DFT (PBEsol) predicts that monoclinic InN3Sc2 (C2/m) has a computed Eg (direct) of 1.402 eV.

DFT (PBE) gives In3Ga3Al2N8 (Cm) (+3% biaxial strain in the (100) plane) a maximum distance from N to its first-shell neighbors of 2.212 angstrom and an εzz (z normal to the (100) plane) of -1.667 %.

hybrid DFT (HSE06) predicts that monoclinic Cd5S5SeZn (P2) has a computed E_gap of 2.18 eV.

DFT (PBEsol) predicts that W2MoO9 (Cmmm) (-2% uniaxial strain along [010]) has a strain-induced change in total energy of 7.059 meV atom⁻¹ and a σ (uniaxial, tension positive) of -7.226 GPa.

PET-OMAD-S (machine-learned potential) gives trigonal AlGa3In2N6 (P3m1) a formation energy from the elements of -0.48 eV per atom.

PET-OMat-S (machine-learned potential) predicts that Nb3WCo12 (P4/mmm) (remark: without LO-TO splitting) has a top zone-centre optical mode of 261 cm-1.

DFT (PBE) predicts that Ba2SI2 (Ibam) (-1.5% uniaxial strain along [010]) has a computed E_gap of 2.79 eV.

DFT (PBE) predicts that tetragonal ordered CeSn0.5Si0.5O4 (I-4m2) (biaxial ε∥ = +1%, (110) plane) has an average volume per atom of 14.4 Å^3/atom.

DFT-LDA gives tetragonal Co2HfSi2 (I4/mmm) (remark: without LO-TO splitting) a top zone-centre optical mode of 549 cm-1.

DFT (PBE) gives rhombohedral Ag6ErY (R-3m) a magnetic moment of 0.30 μ_B/atom.

DFT (PBE) predicts that tetragonal CoCuP2Y (I-4m2) (uniaxial strain ∥ [001]: -4.5%, transverse dimensions constant) has an electronic DOS in a window of about ±0.2 eV centered on the Fermi energy of 0.338 states/eV per atom, a strain-induced change in total energy of 22.08 meV atom⁻¹ and a σ (uniaxial, tension positive) of -11.44 GPa.

DFT (PBE) gives trigonal AsCuIPt (P3m1) an electronic DOS in a window of about ±0.2 eV centered on the Fermi energy of 0.587 states/eV per atom and a mean Fermi speed of 3.593 10⁵ m/s.

SevenNet-0 (machine-learned potential) predicts that monoclinic ordered W0.625Mo0.375 (P2) has a formation energy from the elements of -0.02 eV per atom.

DFT (PBE) predicts that cubic AlCMn3 (Pm-3m) (pressurized to 5 GPa) has an electronic DOS in a window of about ±0.2 eV centered on the Fermi energy of 0.732 states/eV per atom, a spin polarisation near the Fermi level of -41.55 % and a largest local spin magnetic moment μ_spin of 1.187 μB. Experimentally, AlCMn3 (perovskite type, Pm-3m) at ambient pressure has an ordered moment of 1.25 μB (for Mn).

DFT (PBEsol) gives rhombohedral O3Te (R-3c) (biaxial ε∥ = -1.5%, (0001) plane) a computed E_gap of 1.32 eV. Experimentally, unstrained O3Te (VF3-type rhombohedral (phase I, beta-O3Te), R-3c) has a band gap of 3.25 eV (powder).

rVV10 predicts that CdCl2-type CoCl2 (R-3m) has a cell parameter a of 3.562 angstrom, a unit-cell edge length c of 17.05 angstrom, a volumetric mass density of 3.453 g/cm³, an average nearest-neighbor distance ⟨dNN⟩ of 2.455 angstrom, a min. Cl–1NN distance of 2.455 angstrom and a maximum distance from Cl to its first-shell neighbors of 2.455 angstrom. Experiment gives it a = 3.553, c = 17.39 Å (CdCl2 type) and a density of 3.36 g/cm³ (hexagonal, 298 K).